Simulation summary

1. cubic Lu3Ga5O12 (100) [Ia-3d]: r²SCAN (remark: with the NH3 split) adsorption energy of NH3 on a metal or metalloid ion -2.71 eV
2. triclinic Bi15PdSc16S48 (01-1) [P1]: r²SCAN surface energy 0.38 J/m2
3. InGaN2 [Pmc21], Ti on In's site: a hydrogen-like model (on r²SCAN's band mass) (remark: a hydrogen-like estimate) defect's donor level by HSE06, below the conduction-band bottom 0.01 eV, defect's deepest level by HSE06, from the nearer band edge 0.01 eV
4. trigonal ScAg3Zn8 [P3m1]: LDA volume 14.4 Å³/atom
5. Zr2Ni2As3 [C2/m], (10-1) surface: RPBE adsorption energy of whole N2 in RPBE -0.20 eV
6. rhombohedral Hf4N3 (10-11) [R3m]: r²SCAN adsorption energy of whole H2O in r2SCAN -1.17 eV
7. monoclinic ZnBe2Se3 [Cc], Sn atom occupying a Se lattice site (Sn_{Se}): the study of a defect (r²SCAN, against HSE06's band edges, with one trapped carrier's self-interaction removed) defect's formation energy in mid-gap, under the growth that favours it 2.94 eV
8. monoclinic ordered Sr0.5Ca0.5N (31-1) [C2/m]: r²SCAN ionization potential 2.51 eV
9. tetragonal Sm2BiO2 [I4/mmm]: r²SCAN+rVV10 volume 21.2 Å³/atom
10. Co5Ga [C2/m], interstitial Be: r²SCAN binding energy of one added Be atom -2.15 eV, volume that one added Be atom takes up 7.4 Å³, change of the cell's net moment with one Be atom added -1.53 μB
11. hexagonal GdCu5 (10-10): RPBE adsorption energy of whole H2O in RPBE -0.63 eV
12. HfTi2N3 [Immm]: r²SCAN formation energy -1.90 eV/atom
13. triclinic CuAl7Ti8N16 [P-1]: PBEsol shear modulus 177 GPa, Young's modulus 437 GPa
14. CdSnBr4 [C2/m], (100) surface: r²SCAN+rVV10 surface energy 0.10 J/m2
15. monoclinic VMn3P4 [Pm]: r²SCAN density 5.29 g/cm³, energy above competing phases 10 meV/atom, cohesive energy 4.13 eV/atom, states at Fermi level 0.42 per eV per atom
16. orthorhombic AgMg2AlSe4 (110) [Pmn21]: r²SCAN ionization potential 6.07 eV
17. monoclinic Zr4Cu2In5 (100) [P2/m]: r²SCAN surface energy 1.20 J/m2
18. ScTi4N5 [I4/m]: r²SCAN magnetic moment 0.00 μB/atom
19. orthorhombic K2Th2Se5 [Cmcm]: HSE06 calculated least direct gap 2.84 eV, calculated band gap with spin-orbit coupling 2.75 eV
20. hexagonal PaPt3 (0001) [P63/mmc], slab: large: BEEF-vdW, on RPBE's structures adsorption energy of H by BEEF-vdW 0.00 eV, adsorption energy of S by BEEF-vdW -1.443 eV, adsorption energy of H less that of S by BEEF-vdW 1.44 eV
21. NaMnVO4 [Pnma]: r²SCAN+rVV10 volume 12.0 Å³/atom [expt.: volume = 12.49 Å³/atom (293 K, diffraction)]
22. tetragonal ordered BeGe0.5Si0.5P2 [I-4]: the study of doping limits (r²SCAN, against HSE06's band edges) n-type doping limit below the conduction-band bottom -0.36 eV, p-type doping limit above the valence-band top -0.08 eV
23. monoclinic Sc2GeTe4 [C2/m]: HSE06 calculated least direct gap 1.25 eV, calculated band gap with spin-orbit coupling 0.66 eV
24. 2H-SiC [P63mc], (10-10) surface: r²SCAN+rVV10 semilocal electron affinity 3.25 eV, semilocal ionisation energy 5.85 eV [expt.: SiC (4H, P63mc): electron affinity = 3.2 eV; SiC (phase not stated): ionisation energy = 6.46 eV (p-type; sum of electron affinity and band gap)]
25. tetragonal ScPt6Sb [P4/mmm]: r²SCAN+rVV10 volume 16.0 Å³/atom
26. CuCd2InS4 [Cm]: derived from HSE06, and from the study of doping limits (r²SCAN, against HSE06's band edges) span between the two doping limits 0.78 eV
27. MgGaAlO4 [P4122], (110) surface: r²SCAN surface energy 1.50 J/m2
28. BiMgO3 [R3]: r²SCAN+rVV10 volume 12.5 Å³/atom
29. orthorhombic Na3SI [Pnma]: r²SCAN+rVV10 magnetic moment 0.00 μB/atom
30. orthorhombic Zr2Ga3 [Fdd2]: r²SCAN volume 17.9 Å³/atom [expt.: volume = 17.85 Å³/atom (diffraction)]
31. monoclinic NbW4 [C2/m]: r²SCAN formation energy -0.05 eV/atom
32. orthorhombic ScNiZn [Pnma]: r²SCAN density 6.13 g/cm³, energy above competing phases 20 meV/atom, cohesive energy 3.84 eV/atom, states at Fermi level 0.49 per eV per atom